First-principles data

Task: estimate the HSE result for Cu3Be2O5 in P42/mmc, #131.
Answer: calculated least direct gap 3.00 eV, density 5.26 g/cm³ and energy above competing phases 29 meV/atom

Q: What does HSE give for Ag3CuF6 in P21/c?
A: The calculated least direct gap is 2.20 eV and the density is 5.88 g/cm³.

Q: What does HSE give for VTe4 in P4/mcc, #124?
A: The calculated least direct gap is 0.64 eV.

Task: estimate the r2SCANh result for Ba2Sm2ZnNiMnFeO10 in P-4m2 (remark: 4f levels left out).
Answer: calculated least direct gap 2.55 eV

Task: estimate the r2SCAN+rVV10 result for CuInZrTe4 in C2/m, #12.
Answer: calculated least direct gap 0.22 eV

Task: estimate the HSE result for BiGaO3 in R3c.
Answer: calculated least direct gap 4.38 eV

Task: estimate the HSE result for MgOs2O6 in Pnn2.
Answer: calculated least direct gap 2.00 eV, density 8.06 g/cm³ and energy above competing phases 62 meV/atom

Task: estimate the r2SCAN+U result for SrCuCrF6 in P-1, #2.
Answer: calculated least direct gap 1.84 eV

Task: estimate the HSE result for ZnMo2O7 in C2, #5.
Answer: calculated least direct gap 3.51 eV

Task: estimate the r2SCAN+rVV10 result for Sr4Bi6O19 in I23, #197.
Answer: calculated least direct gap 0.65 eV

Q: What does r2SCAN+rVV10 give for Al2SnO5 in P-1, #2?
A: The calculated least direct gap is 3.84 eV.

Q: What does HSE give for Li2B3O4N in Cmc21, #36?
A: The calculated least direct gap is 7.59 eV.

Q: What does HSE give for BeB9O13(OH)3 in P1, #1?
A: The calculated least direct gap is 9.72 eV.

Task: estimate the HSE result for NaMn3CrSe5 in Ama2, #40.
Answer: calculated least direct gap 1.45 eV and density 5.17 g/cm³

Q: What does HSE give for Mg2ZnO3 in R3m, #160?
A: The calculated least direct gap is 3.79 eV.

In experiments on ScVO4 (I41/amd), the optical gap is 3.49 eV (77 K, lowest band of the luminescence excitation spectrum).
Task: estimate the HSE result for ScVO4 in P21, #4.
Answer: calculated least direct gap 3.27 eV